Crystal & Space group & System & observed & Method & Remark & Result \\
\hline
(001) B$_{4}$Co$_{4}$La surface & P4$_{2}$/n, no. 86 & 3.8 Å film & - & WC & - & electron work function 4.15 eV \\
(010) AlAs$_{2}$Ga$_{5}$P$_{4}$ surface & Cm, no. 8 & 17.5 Å film & - & r2SCAN+D3(BJ)-ATM & - & ionization potential (IP) 5.48 eV \\
S$_{2}$SeSiY$_{4}$ & P2/m, no. 10 & neutral point defect V$_{\mathrm{S}}$ (site 2 of 2), 32-atom cell, from the pure elements & - & PET-MAD-S 1.6 (machine-learned potential) & - & ΔE$_{f}$ 4.74 eV \\
(100) Au$_{3}$Ca$_{2}$Pd$_{2}$ surface & C2/m, no. 12 & 13.4 Å film & - & HSE06 hybrid DFT & doubtful: it includes the strain energy of another functional's geometry & surface energy γ 0.84 J m⁻² \\
(10$\bar{1}$0) AuInPd$_{2}$Sn$_{2}$ surface & P$\bar{3}$m1, no. 164 & 15.9 Å film & - & DFT (PBEsol) & - & N(E) within ~0.2 eV of E$_{F}$ 0.463 states/eV per atom \\
NbNiSn & P6$_{3}$/mmc, no. 194 & point defect In$_{\mathrm{Sn}}$, 1 in 12 & - & DFT (PBEsol) & - & energy of substitution 0.43 eV \\
(10$\bar{1}$0) hexagonal cesium vanadium trichloride surface & P6$_{3}$/mmc, no. 194 & 12.4 Å film & - & r2SCAN meta-GGA & not the ground state & net magnetization 0.60 μB/atom \\
(11$\bar{2}$0) CoCuP$_{2}$Sr$_{2}$ surface & P$\bar{6}$m2, no. 187 & 7.8 Å film & - & r2SCAN meta-GGA & - & average distance from each atom to its closest neighbor 2.486 Å; extent of the slab's atomic coordinates along the surface normal 6.312 Å; shortest nearest-neighbor distance 2.194 Å \\
BrPoSb & P3m1, no. 156 & 2D slab, 1 layer & - & HSE06+D3(BJ) & - & theoretical bandgap 1.65 eV \\
(10$\bar{1}$0) GaIr$_{3}$Y$_{2}$ surface & P6$_{3}$/mmc, no. 194 & 4.7 Å film & - & DFT (PBEsol) & - & electron work function 3.45 eV \\
La4MnOSe6 & P63mc & - & a = 9.76, c = 7.072 Å (diffraction) & r2SCAN meta-GGA & - & cell length a 9.808 Å; unit-cell edge length c 7.111 Å \\
Ru3Co2Ni & P3m1 & (11-20) surface, 5.3 Å film & - & MACE-MPA-0 (machine-learned potential) & - & surface energy γ 2.60 J m⁻² \\
GeSi$_{10}$Sn & Pmm2, no. 25 & point defect P$_{\mathrm{Si}}$ (site 8 of 10), 1 in 20 & - & r2SCAN meta-GGA & - & cell length a 3.935 Å; lattice parameter b 3.902 Å; unit-cell edge length c 16.62 Å; average of the 4 shortest interatomic distances from the doping site 2.457 Å; ΔV$_{atom}$/V$_{atom}$ -0.650 % \\
(11$\bar{2}$0) Al$_{2}$In$_{3}$PSb$_{4}$ surface & R3m, no. 160 & 4.4 Å film & - & PBEsol+D3 & doubtful: it includes the strain energy of another functional's geometry & surface energy γ 0.58 J m⁻² \\
FeNbSe$_{2}$ & P2$_{1}$/c, no. 14 & 2D slab, 2 layers & - & rVV10 & - & N(E) within ~0.2 eV of E$_{F}$ 0.508 states/eV per atom; near-E$_{F}$ spin polarization -3.94 %; highest spin magnetic moment among all atomic sites 2.035 μB \\
Co$_{15}$Fe$_{16}$Re & Fm$\bar{3}$m, no. 225 & - & - & r2SCAN meta-GGA & - & cell length a 11.40 Å \\
AuPdSr$_{2}$Zn$_{2}$ & Pmc2$_{1}$, no. 26 & - & - & PET-OMat-S (machine-learned potential) & - & G$_{H}$ 18.20 GPa; E$_{VRH}$ 48.54 GPa; highest zone-center phonon frequency of the computed cell 147.3 cm⁻¹; energy relative to the composition-weighted average of SrPdZn and SrAuZn in their Pnma forms 6.743 meV atom⁻¹; Poisson's ratio ν$_{H}$ in the Hill approximation 0.334; longitudinal wave velocity of the polycrystalline aggregate 3.200 km/s \\
strontium hexaboride (SrB$_{6}$) & Pm$\bar{3}$m, no. 221 & (110) surface plane, 14.8 Å film & - & TPSS & doubtful: it includes the strain energy of another functional's geometry & surface energy γ 2.88 J m⁻² \\
AuNb$_{6}$Ru & Pm$\bar{3}$, no. 200 & point defect Co$_{\mathrm{Ru}}$, 1 in 4 & - & DFT (PBEsol) & - & N(E) within ~0.4 eV of E$_{F}$ 0.895 states/eV per atom \\
MnTe$_{6}$Ti$_{2}$ & C2/m, no. 12 & 2D slab, 1 layer & - & r2SCAN+rVV10 & - & N(E) within ~0.2 eV of E$_{F}$ 0.365 states/eV per atom; near-E$_{F}$ spin polarization 54.11 %; highest spin magnetic moment among all atomic sites 3.557 μB \\
Ag2Cu3F8 & C2/m & (110) surface, 15.3 Å film & - & PBEsol+U & - & highest spin magnetic moment among all atomic sites 0.759 μB \\
Ti4Co7Ge6 & Im-3m & Sb substituting for Ge, 8.33% Sb & - & HSE06 hybrid DFT & - & N(E) within ~0.4 eV of E$_{F}$ 0.535 states/eV per atom \\
GeSi$_{5}$VW$_{2}$ & I4mm, no. 107 & point defect Mo$_{\mathrm{V}}$, 1 in 4 & - & r2SCAN+SOC & doubtful: it includes the strain energy of another functional's geometry & energy of substitution -0.07 eV \\
CoCuSn$_{2}$ & P$\bar{6}$m2, no. 187 & - & - & DFT (PBEsol) & - & N(E) within ~0.4 eV of E$_{F}$ 0.717 states/eV per atom \\
(110) Hf$_{2}$RuTa surface & P4/mmm, no. 123 & 11.3 Å film & - & rVV10 & doubtful: it includes the strain energy of another functional's geometry & surface energy γ 2.23 J m⁻² \\
Cs2OsCl5Br & I4mm & (100) surface, 7.3 Å film & - & DFT (PBEsol) & - & N(E) within ~0.2 eV of E$_{F}$ 0.764 states/eV per atom; near-E$_{F}$ spin polarization -99.99 %; highest spin magnetic moment among all atomic sites 1.210 μB \\
(100) BaGe$_{3}$Pt surface & I4mm, no. 107 & 6.8 Å film & - & r2SCAN meta-GGA & doubtful & N(E) within ~0.2 eV of E$_{F}$ 0.425 states/eV per atom \\
In$_{2}$Pd$_{4}$Sb$_{2}$Ti$_{3}$Zr & C2, no. 5 & - & - & DFT (PBEsol) & - & mean atomic volume 19.7 Å³ per atom \\
C$_{2}$NTaTi$_{2}$ & P$\bar{3}$m1, no. 164 & - & - & MACE-MPA-0 (machine-learned potential) & - & wavenumber of the lowest-lying optical phonon at the Brillouin zone centre (negative if imaginary) 135.4 cm⁻¹ \\
AuPd$_{5}$Sb & P4/mmm, no. 123 & - & - & rMS-RPBEl & - & N(E) within ~0.4 eV of E$_{F}$ 0.569 states/eV per atom \\
La2Ag4AlCdIn2 & P4mm & - & - & MACE-MPA-0 (machine-learned potential) & - & bulk elastic modulus 60 GPa \\
BaCoLa$_{2}$ & R3m, no. 160 & - & - & PET-OMat-S (machine-learned potential) & - & ΔE$_{f}$ -0.06 eV/atom \\